Calculated properties

We ran r2SCAN on Ni2Ag2Cu3Al3 [Cm, no. 8] (at 6 GPa) and found that its DOS within ~0.2 eV of EF is 0.360 states/eV per atom.
We ran r2SCAN on VAu3 [Pm-3m, no. 221] (remark: doubtful) and found that its highest spin magnetic moment among all atomic sites is 2.872 μ_B.
We ran r2SCAN on SrNbNO2 [P4mm, no. 99] and found that its calculated electronic band gap is 1.92 eV. Experiment gives SrNbNO2 (perovskite, I4/mcm) a band gap of 1.8 eV (powder, UV-vis diffuse reflectance spectroscopy).
When Mo2CrNbN4 [P-3m1, no. 164] is calculated with BLYP, the DOS within ~0.2 eV of EF is 0.494 states/eV per atom.
We ran SOGGA on Mn5FeCo4 [P4/mmm, no. 123] and found that its DOS within ~0.2 eV of EF is 0.942 states/eV per atom, its DOS spin polarization near EF is 80.12 % and its highest spin magnetic moment among all atomic sites is 2.735 μ_B.
When Zr3TiO8 [I-42m] (+1.6% biaxial strain in the (001) plane, other dimensions held) is calculated with HLE17, the directionally averaged hole effective mass (harmonic mean) is 1.984 m0.
We ran PBEsol on Ti4VSe8 [C2/m] and found that its mass density is 5.722 g/cc, its average distance from each atom to its closest neighbor is 2.504 Å, its unit-cell edge length a is 11.89 Å, its unit-cell parameter b is 7.026 Å, its cell length c is 8.458 Å and its lattice parameter β (conventional cell) is 134.1 deg.
We ran r2SCAN on InAl4P4Sb [Imm2, no. 44] and found that its conduction-band effective mass is 0.38 m0.
When NbMoRuIr5 [Pmm2, no. 25] is calculated with mBEEF, the DOS within ~0.2 eV of EF is 0.460 states/eV per atom.
When Ru4IrPdGe2 [P-4m2, no. 115] is calculated with PBEsol, the DOS within ~0.2 eV of EF is 0.596 states/eV per atom.
When Cd3Hg2Te5 [Imm2, no. 44] is calculated with Stillinger-Weber (force field), the atomic volume is 33.9 Å^3/atom.
We ran r2SCAN on V2CrFe [Fm-3m] (+3% shear strain between [110] and [001]) and found that its average distance from each atom to its closest neighbor is 2.445 Å, its shortest V–neighbor distance in the first coordination shell is 2.443 Å and its first-shell V bond distance (max.) is 2.518 Å.